Computed values

Compound; Symmetry; System; lab value; Method; Remark; Result
Hg7S6Se; R3m; -; -; DFT-PBEsol; without LO-TO splitting; ω_max(Γ) 282 cm⁻¹
CaBiS2Br; C2/m; -; -; DFT (r2SCAN); -; "lattice constant a 13.43 Å; b lattice parameter 4.061 Å; lattice parameter c 10.12 Å; mass density 4.728 g cm⁻³; mean nearest-neighbour distance 2.716 Å; cell angle beta (conventional cell) 90.45 °"
Ba₆SrMg₂Ca₃ intermetallic; Imm2; -; -; DFT-PBEsol; -; heat of formation 0.03 eV/atom
Si₃C; R3m; -; -; r²SCAN+rVV10; -; "N(E) within ~0.2 eV of EF 0.158 states/eV per atom; mean carrier speed at the Fermi energy 6.373 10⁵ m/s"
CoCuGa2; I-4m2; -; -; DFT (LDA); -; heat of formation -0.21 eV/atom
Ti2SbP; P63/mmc; on the lattice of Zr2SbP; -; DFT-PBEsol; doubtful; "basal-plane resistivity due to electron-phonon scattering at 300 K 59.08 uOhm cm; phonon-limited resistivity along the c axis at 300 K 49.51 uOhm cm; dimensionless electron–phonon coupling λel-ph 0.162; average distance an electron travels between collisions at 300 K 7.536 nm"
BaPtAu4; Cmmm; -; -; PET-OMat-S (machine-learned potential); -; volume per atom 22.1 Å³/atom
zinc(II) sulfide; P6₃mc; -0.5% uniaxial strain along [1-100]; unstrained ZnS (16-layer polytype, P63mc): volume = 19.78 Å³/atom (diffraction); r²SCAN+D3(BJ)-ATM; -; volume per atom 19.3 Å³/atom